Calculated properties

Q: What does DFT-HSE06 give for InGaAl2N4 (C2/m, No. 12) (at 12 gigapascals) (remark: without LO-TO splitting)?
A: The highest Γ-point phonon frequency is 759 1/cm.

Task: estimate the revTPSS result for Ga5AlAs4N2 (P3m1).
Answer: D(E) averaged from about 0.4 eV below to about 0.4 eV above EF 0.085 states/eV per atom

Task: estimate the DFT-PBEsol result for ZrAgNi4 (F-43m, No. 216).
Answer: D(E) averaged from about 0.2 eV below to about 0.2 eV above EF 0.670 states/eV per atom

Task: estimate the DFT-HSE06 result for InGaSe2 (C2/c, No. 15).
Answer: volume per atom 27.8 Å³ per atom

Q: What does vdW-DF2 give for Zr4AuIn3 (P4/mmm, No. 123)?
A: The E_f is -0.23 eV/atom.

Q: What does DFT-PBEsol give for Gd3Ag2Al (P4/mmm, No. 123)?
A: The net magnetic moment μ is 3.60 μB/atom.

Q: What does DFT-PBEsol give for Ga3AlSb4 (Amm2)?
A: The volume per atom is 28.7 Å³ per atom.

Q: What does TM give for ScInGaN3 (P3m1, No. 156) (+0.75% [0001] uniaxial strain)?
A: The E(ε) − E(0) is 0.565 meV atom⁻¹ and the uniaxial stress (tension positive) is 2.538 GPa.

Q: What does DFT-PBEsol give for Rb2MgSiSe4 (I-42m) (remark: doubtful)?
A: The me* is 0.23 m₀.

Task: estimate the r²SCAN+D4 result for Cs3AsS3 (R3m).
Answer: E_f -1.13 eV/atom

Q: What does HSEsol give for Fr2MnI2Cl4 (I4/mmm) (+1% biaxial strain in the (001) plane, other dimensions held)?
A: The net magnetic moment μ is 0.33 μB/atom.

Q: What does DFT (LDA) give for AgH4MoNS4 (I-4) (remark: doubtful: it includes the strain energy of another functional's geometry)?
A: The E_f is -0.49 eV/atom.

Q: What does SG4 give for LuCuSnS3 (P21/m)?
A: The E_f is -1.04 eV/atom.

Q: What does AM05+SOC give for B19 TiAu martensite?
A: The net magnetic moment μ is 0.29 μB/atom.

Q: What does DFT-PBEsol give for RbNaAuBi (Ama2, No. 40) (remark: doubtful)?
A: The average high-frequency dielectric constant is 11.87 and the directionally averaged long-wavelength refractive index is 3.445.

Task: estimate the HSEsol result for AgInSe2 (R-3m, No. 166) (+1.5% [1-100] uniaxial strain).
Answer: volume per atom 22.0 Å³ per atom
In experiments on unstrained AgInSe2 (I-42d), the volume is 27.27 Å³/atom (diffraction).